DFT results

revTPSS predicts that NaV2O4 (sodium vanadium oxide) (C2/c, monoclinic) has a computed bandgap of 0.15 eV.
optB86b-vdW predicts that Tl2Cu2SnS4 (thallium copper tin sulfide) (Ibam, orthorhombic) has a computed bandgap of 0.16 eV. As measured, it has a band gap of 1.4 eV (powder).
QSGW gives zinc-blende InP (F-43m) (on the r2SCAN+rVV10 structure) a computed bandgap of 1.62 eV. Measurements on it find a band gap of 1.35 eV (cubic (-43m)).
rev-vdW-DF2 gives manganous bromide (P-3m1, trigonal) a computed bandgap of 1.87 eV. Experimentally, MnBr2 (P-3m1) has a band gap of 4.4 eV (film, 1 layer, 1.7 K, scanning tunnelling spectroscopy).
PBE0 predicts that arcanite (dipotassium sulfate) has a computed bandgap of 7.92 eV.
HSE06+D3 gives niobium(V) iodide (P-1, triclinic) a computed bandgap of 1.19 eV. Experiment gives NbI5 (phase not stated) a band gap of 1.0 eV.
revPBE predicts that B1 calcium monosulfide has a computed bandgap of 2.54 eV. When it is measured, the band gap is 4.41 eV.
HSE predicts that rhombohedral perovskite cesium trichlorogermanate (on the r2SCAN+rVV10 structure) has a computed bandgap of 2.43 eV.